Computed values

Crystal, Symmetry, System, Functional, Remark, Result, experiment
ordered Ga0.2Al0.8As, "Imm2, No. 44", -, GFN1-xTB (tight binding), without LO-TO splitting, highest zone-center phonon 352 cm⁻¹, -
cesium rubidium rhodium chloride Cs2RbRhCl6, "Fm-3m, No. 225", [110]–[001] shear strain: +4.5%, PBEsol, without LO-TO splitting, highest zone-center phonon 331 cm⁻¹, -
Hf2LiIn intermetallic, "P4/mmm, No. 123", -, HISS, without LO-TO splitting, highest zone-center phonon 462 cm⁻¹, -
MgGeZn2S2O2, "Pmm2, No. 25", -, r2SCAN, -, hole mass (harmonic mean over directions) 1.196 m_e; highest zone-centre vibration of the computed cell 533.1 cm⁻¹, -
MgSc2In intermetallic, "Fm-3m, No. 225", -, HSE03, -, calculated band gap 0.0 eV, -
AlPt5P, P4/mmm, -, LDA+SOC, -, density of states within about 0.2 eV of the Fermi level 0.157 states/eV per atom, -
NaAgPbCdCl6, "R3, No. 146", -, SOGGA, doubtful: it includes the strain energy of another functional's geometry, formation energy -1.1 eV per atom, -
TiOs2Sn intermetallic, "Fm-3m, No. 225", -, HISS, -, bulk modulus 284 GPa, -
hafnium diselenide, "R-3m, No. 166", "under biaxial strain of +3% in the (0001) plane, other dimensions fixed", HSE06+D3, -, "calculated smallest direct gap 2.329 eV; energy relative to the unstrained cell 18.79 meV/atom; mean in-plane stress, positive in tension 3.706 GPa", "unstrained HfSe2 (1T, P-3m1): smallest direct gap 2.02 eV (reflectivity)"
LiAgZnIn intermetallic, "F-43m, No. 216", -, r²SCAN+SOC, -, volume 17 Å³ per atom, -
WPd3 intermetallic, "I4/mmm, No. 139", uniaxial [110] strain of -1%, EAM (force field), without LO-TO splitting, highest zone-center phonon 194 cm⁻¹, -
cesium strontium cadmium sulfide Cs2SrCd2S4, "C2/m, No. 12", -, r2SCAN, -, mean distance from the Cd site to its 4 nearest neighbours 2.587 Å, -
MgTiIrZn intermetallic, "F-43m, No. 216", -, SevenNet-0 (machine-learned potential), -, lowest optical phonon at the zone centre (negative if imaginary) -48.10 cm⁻¹, -
Ta3W6Ti2Nb, Immm, -, r2SCAN, -, density of states within about 0.4 eV of the Fermi level 0.923 states/eV per atom, -
ordered NaMgP0.5As0.5, "P4mm, No. 99", -, PET-MAD-S 1.6 (machine-learned potential), without LO-TO splitting, highest zone-center phonon 346 cm⁻¹, -
Ta4GeP3, "C2, No. 5", -, LDA, doubtful: it includes the strain energy of another functional's geometry, formation energy -0.8 eV per atom, -
gallium antimonide, "R-3m, No. 166", -, r2SCAN, -, volume 29 Å³ per atom, -
MgTl2SiSe4, "I-42m, No. 121", -1% (001) biaxial strain, LDA, -, "energy relative to the unstrained cell 1.056 meV/atom; mean in-plane stress, positive in tension -0.684 GPa", -
magnesium cadmium zinc sulfide MgCdZnS3, "R3m, No. 160", -, HSE12s, -, calculated band gap 3.0 eV, -
LiCdIrH6, F-43m, -, revTPSS, -, formation energy -0.1 eV per atom, -
cesium potassium scandium telluride Cs2KSc3Te6, "C2/m, No. 12", -, PET-MAD-S 1.6 (machine-learned potential), -, shear modulus (Hill average) 20.37 GPa; Young's modulus (Hill average) 50.41 GPa; Poisson's ratio (Hill average) 0.237; longitudinal speed of sound in a polycrystal 3.527 km/s; transverse speed of sound in a polycrystal 2.070 km/s; elastic Debye temperature 208.7 K, -
Cu2C4N2H4IBr, "P1, No. 1", -, r²SCAN+D3(BJ), -, highest zone-centre vibration of the computed cell 3184 cm⁻¹; energy of mixing from CuC2NH2Br and CuC2NH2I in the P-1 structure 3.087 meV/atom, -
TiNbMoRu intermetallic, "F-43m, No. 216", -, PBEsol, -, bulk modulus 229 GPa, -
Pb4CdS3Se2, "R3m, No. 160", -, HSE06, -, formation energy -0.6 eV per atom, -
ordered KAuSe0.75S0.25, "Pm, No. 6", -, PET-MAD-S 1.6 (machine-learned potential), -, transverse speed of sound in a polycrystal 0.921 km/s; elastic Debye temperature 96.15 K, -
trichromium silicide, "Pm-3n, No. 223", "under biaxial strain of -3% in the (111) plane, other dimensions fixed", r2SCAN, -, "density of states within about 0.2 eV of the Fermi level 0.598 states/eV per atom; mean in-plane stress, positive in tension -22.34 GPa", -
RbCs2TeF, "P4/mmm, No. 123", -, PBEsol, without LO-TO splitting, highest zone-center phonon 176 cm⁻¹, -
Cu2CdGeSeSTe2, "Cm, No. 8", -, PBEsol, -, lowest optical phonon at the zone centre (negative if imaginary) 42.02 cm⁻¹, -
BaAs2Bi, "C2/m, No. 12", -, SCAN, doubtful: it includes the strain energy of another functional's geometry, formation energy -0.6 eV per atom, -
silver indium gallium oxide Ag3In2GaO6, "C2/m, No. 12", -, r2SCAN, -, bulk modulus 136 GPa, -
barium copper arsenide BaCuAs2, "Cmcm, No. 63", -0.5% (001) biaxial strain, r2SCAN, -, volume 23 Å³ per atom, -
Ba2LaTaO6, R-3, "+2.4% uniaxial strain along [1-100], other dimensions held", r2SCAN, without LO-TO splitting, highest zone-center phonon 762 cm⁻¹, -